Simulation summary

compound  symmetry  system  experiment  method  atomic volume [Å3/atom]
Co3Pt2  P-3m1  (0001) in-plane biaxial strain of +1.5%  -  EAM (force field)  13.1
YMgAsO  P4/nmm  -  -  r2SCAN  18.4
Ta2P  I4/mcm  -  -  r2SCAN  15.4
Cd3MgS2Te2  Pmm2  -  -  r2SCAN  29.4
Sc4Si5Ge3  Cm  -  -  HSE06  17.2
ZrIrSi  P-62m  -  -  PET-OMat-S (machine-learned potential)  16.1
CaFeCoSiGe  P4mm  -  -  MACE-MPA-0 (machine-learned potential)  15.8
y-yttrium disilicate  -  (010) in-plane biaxial strain of +1%  unstrained Y2Si2O7 (P21/m): volume = 12.79 Å³/atom (diffraction)  r2SCAN  13.0
V4WC4N  R-3m  -  -  GFN1-xTB (tight binding)  8.8
CuGaTeS  Cc  (001) in-plane biaxial strain of -2%  -  HSE06  22.5
Y5O7  C2/m  uniaxial strain ∥ [010]: +1.5%  -  PBEsol  13.5
LaInS2  R-3m  (0001) in-plane biaxial strain of +3%  -  PBEsol  28.3